SrPdO3 [C2/m], cell parameters taken from BaPdO3; PBEsol; lowest optical-branch frequency at the BZ center (negative for an imaginary mode): -84.60 cm-1; mean electronic dielectric constant ε∞: 5.548; isotropically averaged refractive index n(λ → ∞): 2.355
SrYAl2Ga2 [Imm2]; SevenNet-l3i5 (machine-learned potential); polycrystalline transverse sound velocity: 2.162 km s⁻¹; elastic Debye temperature θD: 259.8 K
GeCdZn5Se7 [R3m]; PET-OMat-S (machine-learned potential); lowest optical-branch frequency at the BZ center (negative for an imaginary mode): -35.12 cm-1
Nb2Mn [I4/mcm]; MACE-MPA-0 (machine-learned potential); polycrystalline shear modulus in the Voigt-Reuss-Hill approximation: 39.56 GPa; Young's modulus (Voigt–Reuss–Hill average): 110.3 GPa; elastic stiffness c11: 244.8 GPa; elastic stiffness c12: 137.4 GPa; elastic stiffness c13: 151.1 GPa; elastic stiffness c33: 199.3 GPa
manganous oxide [Cmc21]; HSEsol (remark: doubtful: it relaxed to a cell whose proportions differ from the given one's by over 8%); maximum site-projected spin moment: 4.168 Bohr magnetons; vs experimental value: MnO (phase not stated): ordered moment 4.58 μB (for Mn, type-II antiferromagnetic phase)
BaPdSnSi2 [I4mm], [001]–[110] shear strain: +4.5%; HSE06 (remark: without LO-TO splitting); highest phonon wavenumber at q = 0 (without LO–TO splitting): 284 cm-1
AgSnF6 [P-1], under biaxial strain of +1.5% in the (001) plane; r2SCAN (remark: doubtful: two programs disagree under PBEsol); average volume per atom: 14.9 Å³ per atom; vs experimental value: unstrained AgSnF6 (P-1): volume 14.73 Å³/atom (diffraction)
dinitrogen monoxide [Pnma], P = 1 GPa; r2SCAN+D3(BJ) (remark: without LO-TO splitting); highest phonon wavenumber at q = 0 (without LO–TO splitting): 2343 cm-1
LaScIn2N4 [C2/m]; PBEsol; bulk elastic modulus: 136 GPa
Sr4NiPtZn2N2 [I4/mmm]; PET-OMat-S (machine-learned potential); E_form: -0.44 eV per atom
Sc4Ir2Cu [R-3m]; PBEsol (remark: without LO-TO splitting); highest phonon wavenumber at q = 0 (without LO–TO splitting): 269 cm-1
SBr [Aea2], P = 4 GPa; r2SCAN+D3(BJ); average volume per atom: 23.5 Å³ per atom; vs experimental value: SBr (Aea2) at ambient pressure: volume 30.02 Å³/atom (diffraction)
Lu2BiSbO6 [R3], under biaxial strain of +1% in the (0001) plane; r2SCAN (remark: doubtful); computed E_gap: 3.63 eV
Hf3TaCN3 [P4/mmm]; MACE-MPA-0 (machine-learned potential); E_form: -1.51 eV per atom
Ru [Fm-3m]; PBEsol; largest normal-mode wavenumber at the simulation cell's Brillouin-zone center: 155.8 cm-1; Poisson's ratio (Hill): 0.259; longitudinal sound velocity vl (polycrystalline): 6.962 km s⁻¹; polycrystalline transverse sound velocity: 3.973 km s⁻¹; elastic Debye temperature θD: 553.9 K; vs experimental value: Ru (P63/mmc): longitudinal speed of sound 6.78 km/s (single crystal, 295 K), Debye temperature 600 K (0 K); Ru (hcp, P63/mmc): Poisson's ratio 0.25, transverse speed of sound 3740 m/s, or 3.74 km/s
Li3H3I2ClBr3 [Cm]; HSE06; computed E_gap: 5.07 eV
YInGa2N4 [I-4], under biaxial strain of -3.6% in the (001) plane; r2SCAN; unit cell dimension a: 4.714 Å; c lattice constant: 9.766 Å; density ρ: 6.108 g cm⁻³; ⟨dNN⟩: 2.014 Å; shortest center-to-vertex distance in the In coordination polyhedron: 2.159 Å; d_max from In to its first coordination shell: 2.159 Å
PdPbF6 [R-3m]; MS0; electron effective mass: 0.69 mₑ
MgPb4S5 [R-3m]; r2SCAN; reciprocal of the direction-averaged inverse hole effective mass: 0.194 mₑ
InGa2As3 [Pmm2]; HLE16; computed smallest valence-to-conduction band gap at the same k-point: 0.306 eV
ZrTi2Ni3Si3 [P3m1]; PBEsol; computed E_gap: 0.77 eV
Cs2AuAs [Cmcm]; PET-MAD-S 1.6 (machine-learned potential); average volume per atom: 37.2 Å³ per atom
ordered HgGeP1.5Sb0.5 [C2]; r2SCAN; bulk elastic modulus: 65 GPa
Mg2Sn4Bi3As [Cm]; PBEsol; density ρ: 7.463 g cm⁻³; ⟨dNN⟩: 2.952 Å; unit cell dimension a: 17.12 Å; unit-cell edge length b: 4.699 Å; c lattice constant: 6.783 Å; β (conventional cell): 92.15 degrees